First-principles data

SCAN predicts that α-B$_{4}$Na$_{2}$O$_{7}$ has a formation enthalpy of -2.55 eV per atom. Experiment gives it a formation enthalpy of -777.7 kcal/mol (298 K, crystalline).
optB88-vdW gives alpha-P$_{2}$Zn$_{3}$ (#137) a theoretical E$_{gap}$ of 0.30 eV. Experiment gives it a band gap of 1.5 eV.
r2SCAN0 predicts that ferroelectric NNaO$_{2}$ (remark: without LO-TO splitting) has a top zone-centre optical mode of 1456 cm-1. In experiments on it, the highest zone-centre phonon is 1327 cm⁻¹ (powder, Raman).
rev-vdW-DF2 predicts that Ca2MgSi2O7 (P-421m) has a formation enthalpy of -3.12 eV per atom. In the lab, Ca2MgSi2O7 (P-421m) shows a formation enthalpy of -3876.9 kJ/mol (298 K).
rVV10 gives B1 CrN a rigidity modulus μ of the isotropic aggregate of 148 GPa, an effective isotropic Young modulus Y of 369 GPa and a polycrystalline Poisson's ratio ν of 0.247. In experiments on it, the Young's modulus is 400 GPa (B1-NaCl). In experiments on CrN (Fm-3m), the Poisson's ratio is 0.22 (film).
PBE0 predicts that monoclinic CdP$_{4}$ (#14) has a volume per atom of 20.6 A^3/atom. When it is measured, the volume is 20.67 Å³/atom (diffraction).
optB86b-vdW gives hexagonal CCr$_{2}$Ga (#194) a Cr spin magnetic moment m$_{s}$ of 0.52 μ_B.
revTPSS gives cotunnite-type H$_{2}$Sr a theoretical E$_{gap}$ of 3.57 eV.
HSE06+D3 predicts that orthorhombic Ba$_{8}$S$_{15}$Sn$_{4}$ (#29) has a formation enthalpy of -1.75 eV per atom.
OFR2 predicts that A15 Cr$_{3}$Si has a rigidity modulus μ of the isotropic aggregate of 169 GPa, an effective isotropic Young modulus Y of 418 GPa, a polycrystalline Poisson's ratio ν of 0.241, a C$_{11}$ of 527 GPa, a C$_{12}$ of 140 GPa and a C$_{13}$ of 140 GPa. Experimentally, it has a shear modulus of 137 GPa, a Young's modulus of 351 GPa, a Poisson's ratio of 0.286, a C11 of 416 GPa and a C12 of 98.7 GPa.
HSE06 hybrid DFT gives monoclinic FePS$_{3}$ (#12) (on the r2SCAN+rVV10 structure) a theoretical E$_{gap}$ of 2.68 eV.
vdW-DF3-opt2 predicts that 3C-CSi (#216) has a ν$_{TO}$(Γ) of 781 cm-1. When it is measured, the zone-centre TO phonon is 796 cm⁻¹ (3C, bulk value).